First-principles data

| compound | space group | case | method | remark | result | experiment |
|---|---|---|---|---|---|---|
| Sr2FeAuO6 | C2/m | - | r2SCAN+U | - | volume 12.3 A^3/atom | - |
| CaOs$_{2}$As$_{2}$ | No. 139 | - | r2SCAN+rVV10 | - | volume 18.0 A^3/atom | - |
| Na$_{2}$BaTiSe$_{4}$ | No. 70 | ISPIN = 1 | DFT-PBE | - | enthalpy of formation -1.39 eV atom⁻¹ | - |
| calcium metagermanate (CaGeO$_{3}$) | No. 148 | - | DFT-r2SCAN | - | volume 11.6 A^3/atom | CaGeO3 (Pnma): volume = 10.32 Å³/atom (diffraction) |
| ThCo$_{2}$Ge$_{2}$ | No. 139 | - | DFT-r2SCAN | - | density ρ 9.86 g/cm3; energy relative to competing phases -54 meV per atom; cohesive energy E$_{c}$ 5.20 eV atom⁻¹; total DOS at the Fermi energy 0.51 per eV per atom | - |
| Ga6Al2S9 | P3m1 | - | r2SCAN+rVV10 | - | enthalpy of formation -0.91 eV atom⁻¹ | - |
| Ca4Co3H12 | Im-3m | - | DFT-r2SCAN | - | density ρ 3.35 g/cm3; energy relative to competing phases 8 meV per atom; cohesive energy E$_{c}$ 3.20 eV atom⁻¹; total DOS at the Fermi energy 0.08 per eV per atom | - |
| NaV$_{2}$F$_{6}$ | No. 149 | - | r2SCAN+U fit to orders | - | width of the magnon spectrum from mapping the energies of magnetic orders onto a spin model 67 meV; Weiss temperature θ from a fit to spin-configuration energies 112 K; spin stiffness D (fit to magnetic orderings) 20 meV Å² | - |
| CaLaMnO4 | Aem2 | - | r2SCAN+U+rVV10 | the magnetic order is undecided | largest local moment 3.34 Bohr magnetons; magnetization 0.52 T; Fermi-level spin polarization magnitude 100 %; FM stabilisation energy against the most favourable competing order 1 meV per magnetic atom | - |
| SbO$_{2}$F | No. 62 | - | DFT-HSE06 | - | calculated band-gap energy 3.52 eV | - |
| KV$_{2}$P$_{2}$ | No. 139 | - | DFT-r2SCAN | - | enthalpy of formation -0.70 eV atom⁻¹ | - |
| BaLa2FeO5 | I4/mcm | - | DFT-PBE | - | largest local moment 3.07 Bohr magnetons; magnetization 0.33 T; Fermi-level spin polarization magnitude 100 %; FM stabilisation energy against the most favourable competing order 14.5 meV per magnetic atom | - |